Simulation summary

| compound | space group | case | method | remark | atomic volume [Å^3/atom] | observed |
|---|---|---|---|---|---|---|
| InNaS | Pma2 | - | rVV10 | - | 28 | - |
| titanium orthosilicate (TiSiO4) | F-43m | - | SevenNet-l3i5 (machine-learned potential) | - | 21 | - |
| As2Se3 | R-3m | - | DFT (LDA) | - | 22 | As2Se3 (P21/c): volume = 25.62 Å³/atom (diffraction) |
| CdPd2Ti | P4/mmm | - | DFT-PBE | - | 17 | - |
| AlGa2BP4 | Pm | (001) in-plane biaxial strain of -3% | RPBE+D3 | - | 18 | - |
| 3R-MoSSe | R3m | - | PBE+D3(BJ) | - | 18 | - |
| cubic perovskite lead hafnate | - | - | DFT-PBEsol | - | 14 | PbHfO3 (Pbam): volume = 14.12 Å³/atom (diffraction) |
| NaH2N | P42/ncm | - | MACE-MPA-0+D3(BJ) (machine-learned potential) | doubtful: it relaxed to a cell whose proportions differ from the given one's by over 8% | 11 | NaH2N (Fddd): volume = 11.79 Å³/atom (diffraction) |
| delta-Al3Pd2 | - | - | DFT-PBEsol | - | 16 | - |
| Sn2BaPAs | P4mm | at a pressure of 3 GPa | DFT (r2SCAN) | - | 32 | - |
| Si2GeSn | P3m1 | -1.6% uniaxial strain along [11-20] | PET-MAD-S 1.6 (machine-learned potential) | - | 24 | - |
| AlCuI3Br | Cm | at a pressure of 1 GPa | PBE+D3(BJ) | - | 28 | - |
| ZnBeO2 | P3m1 | (0001) in-plane biaxial strain of -0.75% | DFT-PBE | - | 9 | - |
| tin dioxide (SnO2) | P6222 | - | PET-OMat-S (machine-learned potential) | - | 23 | SnO2 (P42/mnm): volume = 11.91 Å³/atom (diffraction) |
| InBNP | P3m1 | at a pressure of 8 GPa | PET-OMat-S (machine-learned potential) | - | 13 | - |
| α-Ti | P63/mmc | at 16 GPa | DFT (r2SCAN) | - | 15 | Ti (P63/mmc) at ambient pressure: volume = 17.66 Å³/atom (diffraction) |
| In4CdAs4S | R3m | (10-10) in-plane biaxial strain of +1% | DFT (r2SCAN) | - | 28 | - |
| bismuth scandate (BiScO3) | Pm-3m | - | DFT-PBEsol | - | 13 | BiScO3 (C2): volume = 13.73 Å³/atom (diffraction) |
| ZnMg5O6 | R3 | - | DFT (LDA) | - | 11 | - |
| AlGaPAs | Pmm2 | - | DFT-PBEsol | - | 22 | - |
| NaLi2 | Fd-3m | at 2.5 GPa | WC | - | 22 | - |
| MoSnS2Se2 | P3m1 | - | DFT (LDA) | - | 20 | - |
| B2 PdMn | Pm-3m | uniaxial strain ∥ [001]: -2% | DFT-PBEsol | - | 14 | unstrained PdMn (Pm-3m): volume = 15.63 Å³/atom (diffraction) |
| NiPt3Ge2Si2 | Pm | (100) in-plane biaxial strain of +3% | DFT-PBE | - | 16 | - |